We ran PET-MAD-S 1.6 (machine-learned potential) on ordered Ga0.5Al0.5P (P3m1) (under uniaxial strain of -0.8% in the [0001] direction) (remark: without LO-TO splitting) and found that its top zone-centre optical mode is 436 cm^-1.
When NaCuSe (P4/nmm) (+2.4% biaxial strain in the (110) plane) is calculated with PBE+D3(BJ)+U (remark: without LO-TO splitting), the top zone-centre optical mode is 208 cm^-1.
We ran PET-OMAD-S (machine-learned potential) on θ-alumina (C2/m) (under uniaxial strain of +0.5% in the [010] direction) (remark: without LO-TO splitting) and found that its top zone-centre optical mode is 809 cm^-1. Experimentally, unstrained Al2O3 (corundum, R-3c) has a highest zone-centre phonon of 751 cm⁻¹ (ceramic, Raman backscattering).
When wurtzite aluminum phosphide (P63mc) ((0001) biaxial strain, ε = +1%) is calculated with revPBE+D3(BJ) (remark: without LO-TO splitting), the top zone-centre optical mode is 443 cm^-1.
When chalcopyrite magnesium silicon phosphide is calculated with PBEsol (remark: without LO-TO splitting), the top zone-centre optical mode is 480 cm^-1.
When Na2ZnHfO4 (C2/m) (+2.4% shear strain between [010] and [100]) is calculated with SevenNet-l3i5+D3(BJ) (machine-learned potential) (remark: without LO-TO splitting), the top zone-centre optical mode is 603 cm^-1.
We ran PET-OMAD-S (machine-learned potential) on Ga6PAs5 (P3m1) (remark: without LO-TO splitting) and found that its top zone-centre optical mode is 351 cm^-1.
We ran PBEsol on CdZnIn4O8 (F-43m) (remark: without LO-TO splitting) and found that its top zone-centre optical mode is 615 cm^-1.
When AlScO3 (Pm-3m) is calculated with PBEsol (remark: without LO-TO splitting), the top zone-centre optical mode is 873 cm^-1.
We ran r2SCAN+SOC on Zintl phase sodium thallide (remark: without LO-TO splitting) and found that its top zone-centre optical mode is 157 cm^-1.
When indium monosulfide (R3m) is calculated with PET-OMAD-S+D3(BJ) (machine-learned potential) (remark: without LO-TO splitting), the top zone-centre optical mode is 300 cm^-1. Experiment gives InS (Pnnm) a highest zone-centre phonon of 317.6 cm⁻¹ (single crystal, 300 K, Raman scattering).
We ran PBEsol on InAlPSb (P3m1) (remark: without LO-TO splitting) and found that its top zone-centre optical mode is 404 cm^-1.
When ZrPtSi (F-43m) is calculated with PBEsol (remark: without LO-TO splitting), the top zone-centre optical mode is 274 cm^-1.
We ran r2SCAN on Hf2GeSn (R3m) (remark: without LO-TO splitting) and found that its top zone-centre optical mode is 216 cm^-1.
When rutile (titanium dioxide) ((001) biaxial strain, ε = -0.75%) is calculated with PBE (remark: without LO-TO splitting), the top zone-centre optical mode is 783 cm^-1. Experiment gives unstrained TiO2 (rutile, P42/mnm) a highest zone-centre phonon of 826 cm⁻¹ (Raman-active B2g mode).
We ran PBE on KO3Br (R3m) (remark: without LO-TO splitting) and found that its top zone-centre optical mode is 759 cm^-1.